1. PtPdGe2 (Pmn2_1), (100) surface, film 7.3 angstroms in thickness: DFT-PBEsol density of states within about 0.2 eV of the Fermi energy 0.431 states/eV per atom
2. ordered SnS0.5Te0.5 (Cm), (010) surface, film 4.3 angstroms in thickness: DFT-PBEsol ionisation energy 4.80 eV
3. θ-tantalum(III) nitride (P-6m2), neutral N monovacancy, supercell of 36 atoms, under tantalum-rich conditions: PET-OMat-S (machine-learned potential) defect formation energy 1.49 eV
4. AlGa3N4 (Cm), (010) surface, 4.8 Å film: DFT-PBE calculated smallest direct gap 1.364 eV [observed: AlGa3N4 (alloy, P63mc): band gap = 3.95 eV (film, 106 nm, 300 K, spectroscopic ellipsometry)]
5. Zr3TaTe8 (P2/m), nanosheet, 1L: PET-OMat-S (machine-learned potential) (remark: doubtful: it includes the strain energy of another functional's geometry) enthalpy of formation -0.74 eV atom⁻¹
6. TiNb2MoN4 (P-6m2), Mo-site Bi, site fraction 1/4: r²SCAN+rVV10 (remark: doubtful: it includes the strain energy of another functional's geometry) substitution energy 6.60 eV
7. Hf5ZrTiN7 (Cm), neutral N vacancy (site 7 of 7), 42-atom cell, from the pure elements: DFT-PBE defect formation energy 2.62 eV
8. ordered WS1.5Se0.5 (P3m1), S-site As (site 2 of 3), site fraction 1/12: rev-vdW-DF2 length of lattice vector a 3.218 angstrom, lattice parameter c 12.46 angstrom, avg. dopant–NN distance (3 neighbors) 2.534 angstrom, atomic volume change ΔΩ/Ω0 0.121 %